| Crystal | Space group | Case | Theory | Remark | Result | observed |
|---|---|---|---|---|---|---|
| GeSe | No. 12 | - | r²SCAN+rVV10 | - | cell volume per atom 27.5 A^3/atom | GeSe (Pnma): volume = 22.57 Å³/atom (diffraction) |
| Y2Cu3Zn8Al6 | No. 166 | - | r²SCAN | - | electrical resistivity due to phonon scattering at 300 K in the direction of highest conductivity, calculated with r²SCAN 15.41 μΩ-cm; maximum-to-minimum directional resistivity ratio from the r²SCAN functional 1.15; Ziman resistivity ρ_e-ph at T = 77 K (r²SCAN) 2.57 μΩ-cm; r2SCAN phonon-limited TCR at 300 K 0.368 % per K; Drude relaxation time at 300 K (r2SCAN) 16.6 fs; intraband plasma energy at the r2SCAN level 4.18 eV | - |
| OsSi2 | No. 12 | - | GGA-PBEsol | - | cell volume per atom 14.0 A^3/atom | - |
| CsRbMgHg2Te4 | Ima2 | (130) surface | r²SCAN+rVV10 | perhaps lowered by a distortion | surface energy σ 0.25 J/m² | - |
| Mg2Ti3O8 | No. 1 | - | PBE0 | - | magnetic moment 0.00 μB/atom | - |
| TlCuO | No. 88 | temperature: 900, bands: hse06, carriers: electrons, doping: 19 | r²SCAN's bands fitted to HSE06's (with spin-orbit coupling) | - | E_g of the adopted band structure in HSE06 with spin-orbit interaction 1.24 eV | - |
| K2HgGeSe4 | C2/c | temperature: 300 | Boltzmann equation in PET-MAD, on a structure that the potential relaxed and DFT didn't | - | MLIP-BTE average phonon linewidth normalized by frequency at 300 K 10.54 % | - |
| ZrBr2 | No. 166 | - | r²SCAN+rVV10 | - | cell volume per atom 24.9 A^3/atom | - |